According to GGA-PBE, Pb5SSeTe3 [I4mm] (+1.6% uniaxial strain along [001]) has an a-axis length of 4.527 Å, a cell parameter along the c axis of 32.46 Å, a theoretical density of 7.636 g cm⁻³, a mean nearest-neighbour distance of 3.045 Å, a shortest center-to-vertex distance in the Se coordination polyhedron of 2.919 Å and a longest Se bond length in the first coordination shell of 3.435 Å. According to GGA-PBEsol, trigonal MnTiPSb [P3m1] (at 2 GPa) has an a-axis length of 3.446 Å, a cell parameter along the c axis of 6.345 Å, a theoretical density of 6.503 g cm⁻³ and a mean nearest-neighbour distance of 2.438 Å. At the GGA-PBE level, orthorhombic ordered Ta0.5Nb0.5P [Imm2] (-1% uniaxial strain along [100]) shows an a-axis length of 3.299 Å, a b of 3.361 Å, a cell parameter along the c axis of 11.47 Å, a theoretical density of 8.769 g cm⁻³, a mean nearest-neighbour distance of 2.536 Å and a shortest center-to-vertex distance in the Nb coordination polyhedron of 2.531 Å. At the GGA-PBE level, tetragonal TiNbCN [P4/mmm] shows an a-axis length of 3.101 Å, a cell parameter along the c axis of 4.365 Å, a theoretical density of 6.598 g cm⁻³ and a mean nearest-neighbour distance of 2.183 Å. At the GGA-PBE level, tetragonal Pb2ZrTiO6 [P4mm] (-2% uniaxial strain along [110]) shows an a-axis length of 3.945 Å, a cell parameter along the c axis of 9.334 Å, a theoretical density of 7.424 g cm⁻³, a mean nearest-neighbour distance of 2.058 Å, a shortest center-to-vertex distance in the Ti coordination polyhedron of 1.751 Å and a longest Ti bond length in the first coordination shell of 1.751 Å. According to r²SCAN, trigonal Cd3Hg3S5Se [P3m1] has an a-axis length of 4.214 Å, a cell parameter along the c axis of 20.59 Å, a theoretical density of 6.179 g cm⁻³, a mean nearest-neighbour distance of 2.568 Å, a shortest center-to-vertex distance in the S coordination polyhedron of 2.551 Å and a longest S bond length in the first coordination shell of 2.579 Å. According to PBE+D3(BJ), 2H-WSe2 [P63/mmc] (+1.2% biaxial strain in the (0001) plane) has an a-axis length of 3.317 Å, a cell parameter along the c axis of 12.71 Å, a theoretical density of 9.371 g cm⁻³, a mean nearest-neighbour distance of 2.541 Å, a shortest center-to-vertex distance in the Se coordination polyhedron of 2.541 Å and a longest Se bond length in the first coordination shell of 2.541 Å. In the lab, unstrained WSe2 (2H hexagonal, P63/mmc) shows a = 3.287, c = 12.983 Å (powder, 300 K, synchrotron XRD). In the lab, unstrained WSe2 (hexagonal, P63/mmc) shows a density of 9 g/cm³. At the GGA-PBE level, rhombohedral Ca8ZnCdO10 [R-3m] shows an a-axis length of 3.396 Å, a cell parameter along the c axis of 82.05 Å, a theoretical density of 4.003 g cm⁻³ and a mean nearest-neighbour distance of 2.381 Å.